orthorhombic Ag3OsCl8 [C222] was studied in r²SCAN+rVV10, where its net magnetization equals 0.00 μ_B/atom. Within r²SCAN+rVV10, Na2Tl2Cl7 [C2/m] is found to have a minimum Tl–Cl interatomic distance of 2.55 Å and a minimum Na–Cl interatomic distance of 2.82 Å. triclinic Ba13Nb14O42 [P-1] was studied in r2SCAN, where its n(Ba 5p) per atom summed over filled states equals 5.9, its occupied Ba 5p band centre relative to E_F equals -13.79 eV, its n(Nb 4d) per atom summed over filled states equals 2.9, its occupied Nb 4d band centre relative to E_F equals -5.25 eV, its n(O 2p) per atom summed over filled states equals 5.0 and its occupied O 2p band centre relative to E_F equals -5.55 eV. triclinic CsSn2VBr8 [P-1] was studied in r²SCAN+U+rVV10, where its magnetisation μ_0M equals 0.058 T. C14 Laves phase ThMn2 was studied in r2SCAN, where its elastic constant C11 equals 129 GPa, its elastic constant C12 equals 30.2 GPa, its elastic constant C13 equals 24.1 GPa, its elastic constant C33 equals 133 GPa and its elastic constant C44 equals 45.9 GPa. monoclinic Sr3Ir4Zn2 [C2/m] was studied in r2SCAN, where its atomic volume equals 22.5 Å³ per atom. Within r2SCAN, NiZnGa4 [I4/mcm] is found to have a n(Ga 4p) per atom summed over filled states of 2.2 and an occupied Ga 4p band centre relative to E_F of -4.10 eV. orthorhombic C4H8BrNO2 [P212121] was studied in r²SCAN+rVV10, where its computed smallest valence-to-conduction band separation at the same k-point equals 4.88 eV. orthorhombic Rb2SnO2S [Cmcm] was studied in r2SCAN, where its E_hull equals 0.0 meV/atom, its atomization energy per atom equals 3.84 eV atom⁻¹, its ρ equals 4.34 g/cm^3 and its ΔH_f (incl. SOC) equals -1.607 eV atom⁻¹. Within r2SCAN, tetragonal CaRh2In [P4/mmm] is found to have a C_abs/V of a small sphere in water (400–700 nm) of 22 μm²/μm³ and a C_abs/V of a small sphere in water (700–1350 nm) of 6.3 μm²/μm³. Within r²SCAN+rVV10, CuAlCOCl4 [P-1] is found to have a Bader volume averaged over Cu sites of 14.3 Å3, a Bader volume averaged over Al sites of 4.6 Å3, a Bader volume averaged over C sites of 11.9 Å3, a Bader volume averaged over O sites of 18.8 Å3 and a Bader volume averaged over Cl sites of 32.5 Å3. Cs2TmLuO4 [P-3m1] was studied in HSE06 (remark: 4f levels left out), where its computed smallest valence-to-conduction band separation at the same k-point equals 4.43 eV. Within r²SCAN shifted to the HSE06 gap, rhombohedral Zn3In2O6 [R3m] is found to have a computed absorption edge offset above E_g of 0.05 eV, an E_onset (direct absorption, α = 10/μm) of 3.32 eV, a direct absorption coefficient at 589 nm of 0.00 per μm and an ideal PCE at 0.5 μm absorber thickness (direct transitions only) of 15.8 %. Within r²SCAN+rVV10, monoclinic Rb2CeAcS4 [P2/m] is found to have a depth of the other spin channel's band edge below the valence band maximum of 1.97 eV and a width of the fully spin-polarized energy window above the CBM of 0.14 eV. rhombohedral CePaO4 [R-3m] was studied in r2SCAN, where its electron eff. mass (ab plane) equals 3.3 mₑ. tetragonal Au2CdAt4 [I-42m] was studied in HSE06, where its computed band gap equals 0.87 eV. In experiments on Ge0.75Sn0.25S (Pnma), the band gap is 1.4 eV (nanostructure, diffuse reflectance). Within r²SCAN + spin-orbit coupling, SnGe3S4 [Pm] is found to have a r2SCAN-calculated gap including spin-orbit effects of 1.22 eV. hexagonal ThFe5 [P6/mmm] was studied in r2SCAN, where its unsigned on-site spin magnetic moment (Th, w/ SOC) equals 0.39 μB, its unsigned on-site spin magnetic moment (Fe, w/ SOC) equals 2.65 μB and its net spin moment with SOC equals 11.58 μB per formula unit. trigonal Mg4Rh2Ag3 [P-3m1] was studied in r2SCAN, where its minimum Mg–Rh interatomic distance equals 2.72 Å and its minimum Mg–Ag interatomic distance equals 2.73 Å. Within r2SCAN, monoclinic Na5WO6 [C2/m] is found to have a net spin moment with SOC of 1.00 μB per formula unit. Within r²SCAN+rVV10, tetragonal ordered BaTe0.5Se0.5 [P4/mmm] is found to have a minimum Ba–Se interatomic distance of 3.41 Å and a minimum Ba–Te interatomic distance of 3.41 Å. trigonal LiSrUBr6 [P-31c] was studied in r²SCAN+U shifted to the HSE06 gap, where its E_onset (direct absorption, α = 1/μm) equals 3.25 eV, its computed absorption edge offset above E_g equals 0.02 eV, its E_onset (direct absorption, α = 10/μm) equals 3.57 eV, its direct absorption coefficient at 589 nm equals 0.00 per μm and its ideal PCE at 0.5 μm absorber thickness (direct transitions only) equals 2.4 %. Within r2SCAN, hexagonal Mg2IrGa3 [P63/mmc] is found to have a bulk modulus of 109 GPa. tetragonal Y4Mg3Fe [P4/mmm] was studied in r2SCAN, where its site-projected magnetic moment of Fe equals 2.98 μB. Within r²SCAN+rVV10, orthorhombic RbCdCl3 [Pnma] is found to have a Pugh ratio (K/G) of 2.06, a longitudinal wave speed c_L of 3.31 km s⁻¹, a shear-wave speed c_s of 1.80 km s⁻¹, an average sound speed v_avg of 2.01 km s⁻¹, a θ_D of 200 K and a minimum lattice thermal conductivity κ_min of 0.43 W m⁻¹ K⁻¹. rhombohedral SrRh(BO3)2 [R-3] was studied in r2SCAN, where its orbital-resolved DOS at E_F for Sr 4d (eV⁻¹ per Sr atom) equals 0.039, its orbital-resolved DOS at E_F for Rh 4d (eV⁻¹ per Rh atom) equals 1.80, its orbital-resolved DOS at E_F for B 2p (eV⁻¹ per B atom) equals 0.035 and its orbital-resolved DOS at E_F for O 2p (eV⁻¹ per O atom) equals 0.22. Within r²SCAN+U shifted to the HSE06 gap, monoclinic Ba3CeV2O9 [C2] is found to have a n(0) of 2.24, an ε_∞ of 5.02, an index of refraction n for 589 nm light of 2.36, a static electronic birefringence of 0.063, a Δn(589 nm) of 0.127 and an E_onset (direct absorption, α = 1/μm) of 2.84 eV. Within r2SCAN, orthorhombic Ta2Rh3Pd3 [Pmmm] is found to have an atomic volume of 14.8 Å³ per atom. Na6IrO6 [R-3] was studied in r²SCAN shifted to the HSE06 gap, where its n(0) equals 2.06, its ε_∞ equals 4.24, its index of refraction n for 589 nm light equals 2.35, its static electronic birefringence equals 0.024, its Δn(589 nm) equals 0.029 and its E_onset (direct absorption, α = 1/μm) equals 2.41 eV. tetragonal La8Sn5S [I-4] was studied in r2SCAN, where its n(Sn 5p) per atom summed over filled states equals 3.0, its occupied Sn 5p band centre relative to E_F equals -1.60 eV, its n(S 3p) per atom summed over filled states equals 4.6 and its occupied S 3p band centre relative to E_F equals -4.31 eV. As measured, Tb3Si2S8I (C2/c) has a density of 4.858 g/cm³ (single crystal, calculated from X-ray cell). monoclinic Tb3Si2S8I [C2/c] was studied in r2SCAN (remark: 4f levels left out), where its E_hull equals 13 meV/atom, its ρ equals 4.80 g/cm^3 and its ΔH_f (incl. SOC) equals -1.628 eV atom⁻¹. rhombohedral MgSnTe2 [R-3m] was studied in r²SCAN+rVV10, where its occupied Te 5p band centre relative to E_F equals -3.32 eV.